DFT results

lithium triniobate (LiNb3O8) (No. 14) / r2SCAN+D3 / E_form -2.87 eV/atom
Cr3B4 (No. 71) / PBE / E_form -0.46 eV/atom [measured: formation enthalpy -281.2 kJ/mol, or -0.4163 eV/atom (orthorhombic, 298 K)]
Ta4AlC3 MAX phase / r2SCAN, corrected for spin-orbit coupling / E_form -0.58 eV/atom
hafnium tin carbide MAX phase / PBE+D3 / E_form -0.82 eV/atom
rhombohedral Sb2Te3 (R-3m) / vdW-DF-cx / E_form -0.12 eV/atom [measured: formation enthalpy -56.5 kJ/mol, or -0.117 eV/atom (rhombohedral, 298 K)]
A15 trivanadium silicide / BEEF-vdW, with its ensemble's spread / E_form -0.46 eV/atom [measured: formation enthalpy -150.7 kJ/mol (cubic)]
211 MAX phase Ta2AlC / SCAN / E_form -0.53 eV/atom
L12 FePt3 (Pm-3m) / r2SCAN+D4 / E_form -0.29 eV/atom [measured: formation enthalpy -82.6 kJ/mol (give or take 0.024)]